{"formula": "half-Heusler TiCoSn", "measured": "volume 17.97 Å³/atom (diffraction)", "xc": "AM05", "volume [Å3/atom]": 16.8}
{"formula": "ThCr2Si2-type LaPd2As2", "xc": "BEEF-vdW", "volume [Å3/atom]": 20.2}
{"formula": "MgCu2-type CaAl2", "measured": "volume 21.49 Å³/atom (diffraction)", "xc": "BEEF-vdW", "volume [Å3/atom]": 21.2}
{"formula": "ottemannite ditin trisulfide", "measured": "volume 23.28 Å³/atom (diffraction)", "xc": "PBEsol", "volume [Å3/atom]": 22.9}
{"formula": "Cr5Si3", "sg": "I4/mcm", "measured": "volume 12.18 Å³/atom (diffraction)", "xc": "PBEsol", "volume [Å3/atom]": 11.4}
{"formula": "MoPt2-type VPt2", "measured": "volume 14.39 Å³/atom (diffraction)", "xc": "PBE", "volume [Å3/atom]": 14.7}
{"formula": "orthorhombic Fe7C3", "sg": "Pnma", "measured": "volume 9.31 Å³/atom (diffraction)", "xc": "B3LYP", "remark": "it relaxed far from the starting structure", "volume [Å3/atom]": 10.2}
{"formula": "gallium(III) bromide", "sg": "P21/c", "measured": "volume 32.76 Å³/atom (diffraction)", "xc": "PET-OMat (a learned potential that was trained on PBE), at its own relaxed structure and not DFT's", "volume [Å3/atom]": 43.1}
{"formula": "scheelite zirconium orthogermanate", "measured": "volume 10.41 Å³/atom (diffraction)", "xc": "PBE", "volume [Å3/atom]": 10.8}
{"formula": "PtCu3", "sg": "Pm-3m", "xc": "MS2", "volume [Å3/atom]": 12.3}
{"formula": "aluminium hydride", "sg": "R-3c", "measured": "AlH3 (Pnnm): volume 9.52 Å³/atom (293 K, diffraction)", "xc": "BLYP", "volume [Å3/atom]": 9.7}
{"formula": "chiolite Na5Al3F14", "measured": "volume 11.63 Å³/atom (diffraction)", "xc": "PBE+D3", "volume [Å3/atom]": 11.8}
{"formula": "Ag2CrO4", "sg": "Pnma", "measured": "volume 13.99 Å³/atom (diffraction)", "xc": "HSE06+D3", "remark": "D3 may have made this false", "volume [Å3/atom]": 13.7}
{"formula": "cubic silicon diphosphate", "sg": "Pa-3", "measured": "SiP2O7 (P21/c): volume 11.01 Å³/atom (diffraction)", "xc": "HSE06", "volume [Å3/atom]": 11.3}
{"formula": "Ba4Ge3S9Cl2", "sg": "P63", "measured": "volume 27.96 Å³/atom (293 K, diffraction)", "xc": "rVV10", "volume [Å3/atom]": 28.3}
{"formula": "ErFeO3", "sg": "Pnma", "measured": "volume 11.15 Å³/atom (diffraction)", "xc": "B3LYP", "volume [Å3/atom]": 11.3}